Calculated properties

formula; space group; case; experiment; theory; remark; result
rhombohedral AuNi3Ge6; R-3m, No. 166; -; -; PBE; -; volume per atom 16 Å3/atom
ReMoW2SeS7; -; sheet; -; PBE; doubtful; WF 3.9 eV
orthorhombic Nb3TaAsP3; Pmm2, No. 25; uniaxial [100] strain of -0.75%; -; PBEsol; -; "a-axis length 3.309 angstrom; b lattice parameter 3.368 angstrom; unit-cell edge length c 11.40 angstrom; D_calc 8.204 g/cm³; mean NN distance 2.523 angstrom; shortest center-to-vertex distance in the Ta coordination polyhedron 2.522 angstrom"
SiC; P3m1; -; SiC (24-layer polytype, R3m): volume 10.37 Å³/atom (diffraction); LDA; -; volume per atom 10 Å3/atom
Ga3AlAs4; R3m; +1% uniaxial strain along [1-100]; -; PET-MAD-S 1.6 (machine-learned potential); -; "E(ε) − E(0) 0.776 meV per atom; uniaxial stress σ (positive in tension) 1.069 GPa"
Ag; -; -; volume 16.87 Å³/atom (diffraction); LDA; -; volume per atom 16 Å3/atom
rhombohedral Fe3SbO7; R3m, No. 160; -; -; PBEsol; doubtful: it includes the strain energy of another functional's geometry; formation enthalpy -1.0 eV/atom
cubic SbAl3N4; P-43m, No. 215; -; -; PW91; -; density of states within about 0.2 eV of the Fermi energy 0.342 states/eV per atom